DFT results

TaRuCu2 in I4/mmm, point defect Ni_Ru, site fraction 1/9 by r2SCAN meta-GGA => lattice parameter a 3.642 Å, lattice parameter c 8.117 Å, average distance from the dopant site to its 12 nearest neighbors 2.661 Å, ΔV_atom/V_atom -0.491 %
Pt2Si3 in P63/mmc, Ni substituting for Si (4-fold site), 1 in 18 by r2SCAN meta-GGA => substitution energy 0.36 eV
Bi2Te3 in R3m, sheet, 2 layers by DFT-LDA => computed Eg 0.43 eV [experiment: Bi2Te3 (rhombohedral tetradymite, R-3m): band gap = 0.14 eV (film, 10 layers, 300 K, ARPES)]
TiTaFeCo in F-43m by r2SCAN+rVV10 => DOS near EF (about ±0.4 eV) 0.604 states/eV per atom, near-EF spin polarization 62.57 %, maximum local spin moment 1.445 μ_B
NbMoCu2Al8 in P312, point defect Mo_Cu^{0} (next to 9 Al and 3 Mo), 36-atom cell, chemical potentials of the pure elements by r2SCAN meta-GGA => energy of formation -1.27 eV
Cd4OSe2S in Pc by r2SCAN meta-GGA => volume per atom 24.4 Å3/atom
Ag2In4BiSbTe4 in C222 by DFT-LDA => computed Eg 0.00 eV
La4CuZn in P4/mmm by HSE06 hybrid DFT => computed Eg 0.00 eV
iron(II) niobate(0 1 0) in C2/m, d_slab = 3.7 Å by GGA-PBEsol => E_vac − E_VBM 4.38 eV
IrPt7 in Fm-3m by optB88-vdW => DOS near EF (about ±0.4 eV) 1.493 states/eV per atom
zinc diarsenide in I4_122, point defect Zn_As^{0}, supercell size: 24 atoms, chemical potential limit: Zn-rich by GGA-PBEsol (remark: doubtful) => energy of formation 1.61 eV
Ta2Ti3WMo10 in Pmmm by r2SCAN meta-GGA => formation energy per atom -0.12 eV/atom
BeTl2SiTe4(1 0 0) in I-42m, d_slab = 12.5 Å by HSE06 hybrid DFT => electron affinity χ 4.82 eV
MgCd3Ge2 in Pn-3m by PET-OMat-S (machine-learned potential) => formation energy per atom 0.02 eV/atom
Sc3SiTe2 in C2/m, (010) surface, 18.0 Å film by SG4 (remark: doubtful: it includes the strain energy of another functional's geometry) => surface formation energy 1.46 J m⁻²
K3InBr4(1 0 0) in I4/mmm, d_slab = 13.1 Å by r2SCAN meta-GGA => surface formation energy 0.11 J m⁻²